Calculated properties

WMoN2 in P63/mmc (+1.5% uniaxial strain along [0001]) was studied in r2SCAN meta-GGA, where its density of states within about 0.2 eV of the Fermi energy equals 0.348 states/eV per atom.
Hf4Co7Ge6 in Im-3m was studied in DFT (PBEsol), where its lattice constant a equals 7.737 angstrom, its ρ_calc equals 11.20 g cm⁻³, its average distance from each atom to its closest neighbor equals 2.478 angstrom, its shortest center-to-vertex distance in the Ge coordination polyhedron equals 2.394 angstrom and its distance from germanium to the furthest atom in its first coordination sphere equals 2.457 angstrom.
Within HSEsol, In2ScAlN4 in Pm, No. 6 is found to have a computed band-gap energy of 2.02 eV.
In the lab, unstrained TiO2 (rutile, P42/mnm) shows a highest zone-centre phonon of 826 cm⁻¹ (Raman-active B2g mode). Within DFT (PBE), TiO2 in P3221, No. 154 ((0001) in-plane biaxial strain of -0.8%) (remark: without LO-TO splitting) is found to have a highest optical phonon frequency at Γ of 958 cm⁻¹.
Within PBE+SOC, TaN in P63mc, No. 186 is found to have a density of states within about 0.2 eV of the Fermi energy of 0.210 states/eV per atom and a ⟨v_F⟩ of 3.144 10⁵ m/s.
Experiment gives Ni3Fe (Pm-3m) a saturation moment per atom of 1.2 μB (Cu3Au type, ordered, approximate). Within DFT-LDA, L12 Ni3Fe in Pm-3m, No. 221 is found to have a net magnetic moment μ of 1.17 μB/atom.
Li5NCl2 in R-3m (at 6 GPa) was studied in DFT (PBEsol), where its volume change equals -11.14 %.
SnGe3Si8 in P3m1, No. 156 (uniaxial strain ∥ [0001]: +1%) was studied in DFT (PBE), where its computed band-gap energy equals 0.00 eV.
Experiment gives K3Bi (P63/mmc) at ambient pressure a volume of 45.17 Å³/atom (diffraction). Within DFT (PBEsol), K3Bi in Fm-3m, No. 225 (at p = 2 GPa) is found to have a mean atomic volume of 34.3 Å3/atom.
When HgIn2S4 (Fd-3m) is measured, the smallest direct gap is 1.75 eV (optical reflection). HgIn2S4 in P-42m, No. 111 was studied in HSEsol, where its computed minimum vertical band gap equals 1.825 eV.
Cs3RbLi2In2I12 in R3m was studied in PET-MAD-S 1.6 (machine-learned potential), where its lowest zone-center optical phonon frequency (negative if imaginary) equals 16.54 cm⁻¹.
Within DFT (PBE), TaWC2 in P4/mmm, No. 123 is found to have a ρ_calc of 14.86 g cm⁻³, an average distance from each atom to its closest neighbor of 2.211 angstrom, a lattice constant a of 3.127 angstrom, a unit cell dimension c of 4.444 angstrom and a mean bond length between the W site and its 6 nearest neighbours of 2.215 angstrom.
Cu5AgSn2 in Pmm2, No. 25 was studied in DFT (PBE), where its mean atomic volume equals 15.5 Å3/atom.
NbW2CN2 in Cm (+1.5% biaxial strain in the (001) plane) was studied in DFT (PBEsol), where its computed band-gap energy equals 0.00 eV.
ClF3 in Cmc21, No. 36 was studied in r2SCAN+rVV10 (remark: doubtful: it relaxed to a cell whose proportions differ from the given one's by over 8%), where its m_h* (harmonic average over directions) equals 3.326 mₑ.
Within DFT-LDA, TaNbV2N4 in Pm (+0.75% uniaxial strain along [100]) is found to have a computed band-gap energy of 0.00 eV.
Within DFT (PBE), Ga4AlAs5 in R3m is found to have an E_f of -0.38 eV atom⁻¹.
CdHgSeTe in P3m1, No. 156 was studied in MACE-MPA-0 (machine-learned potential), where its E_f equals -0.38 eV atom⁻¹.
Measurements on unstrained SiC (R3m) find a volume of 10.33 Å³/atom (diffraction). Within SevenNet-l3i5 (machine-learned potential), SiC in R-3m, No. 166 (uniaxial strain ∥ [11-20]: +1.6%) is found to have a mean atomic volume of 11.4 Å3/atom.
hexagonal GaP was studied in DFT (PBEsol), where its lowest zone-center optical phonon frequency (negative if imaginary) equals 72.23 cm⁻¹.
In experiments on unstrained Er (phase not stated), the ordered moment is 9 μB (for Er, 4.2 K, neutron diffraction). Er in Fm-3m (+1.6% uniaxial strain along [001]) was studied in DFT (PBEsol), where its density of states within about 0.2 eV of the Fermi energy equals 8.788 states/eV per atom, its spin polarization near E_F equals -87.04 %, its maximum local spin moment equals 2.338 Bohr magnetons, its strain energy per atom equals 0.437 meV per atom and its uniaxial stress (+ tensile, − compressive) equals 0.248 GPa.
Within r2SCAN meta-GGA, Ba2SrHfTi2O9 in Cmmm, No. 65 is found to have a computed band-gap energy of 2.57 eV.
Within DFT (PBE), Zr4Mo5Fe3 in C2/m, No. 12 (uniaxial strain ∥ [010]: +2%) is found to have a density of states within about 0.4 eV of the Fermi energy of 0.972 states/eV per atom, a spin polarization near E_F of 7.23 %, a strain energy per atom of 3.369 meV per atom and a uniaxial stress (+ tensile, − compressive) of 3.134 GPa.
Measurements on CuZn (Pm-3m) find a C12 of 109.7 GPa (single crystal) and a C44 of 82.4 GPa (single crystal). beta-brass (CuZn) was studied in DFT (PBEsol), where its density of states within about 0.2 eV of the Fermi energy equals 0.244 states/eV per atom, its ⟨v_F⟩ equals 12.93 10⁵ m/s, its C12 equals 132.2 GPa and its C44 equals 98.19 GPa.
Within PET-OMAD-S (machine-learned potential), Ge5STe4 in Cm, No. 8 ((001) in-plane biaxial strain of +1.2%) is found to have a mean atomic volume of 25.3 Å3/atom.
Within PBE+D3(BJ), InS in Fm-3m, No. 225 is found to have a density of states within about 0.2 eV of the Fermi energy of 0.491 states/eV per atom, a ⟨v_F⟩ of 7.783 10⁵ m/s and a relative energy vs. the P-6m2 polymorph of 64.96 meV per atom.
HfTiFe2H2 in Amm2, No. 38 ((001) in-plane biaxial strain of +0.8%) was studied in DFT (PBE), where its density of states within about 0.2 eV of the Fermi energy equals 0.775 states/eV per atom, its spin polarization near E_F equals -10.01 %, its strain energy per atom equals 1.174 meV per atom and its mean biaxial stress (tension positive) equals 2.285 GPa.
BaPbF6 in R-3m, No. 166 was studied in HSE06 hybrid DFT, where its computed band-gap energy equals 5.03 eV.
CaNaO2 in P4/mmm, No. 123 was studied in revPBE, where its density of states within about 0.2 eV of the Fermi energy equals 1.618 states/eV per atom and its ⟨v_F⟩ equals 0.988 10⁵ m/s.
Experimentally, NaF (Fm-3m) has a highest zone-centre phonon of 250.5 cm⁻¹. B1 NaF was studied in DFT (PBE) (remark: without LO-TO splitting), where its highest optical phonon frequency at Γ equals 229 cm⁻¹.
Within DFT-LDA, NaCl-type MgSe is found to have an effective mass of electrons of 0.27 mₑ.
In experiments on unstrained WSe2 (P63/mmc), the volume is 20.26 Å³/atom (diffraction). Within optB88-vdW, 2H-WSe2 ((0001) in-plane biaxial strain of +2%) is found to have a mean atomic volume of 21.8 Å3/atom.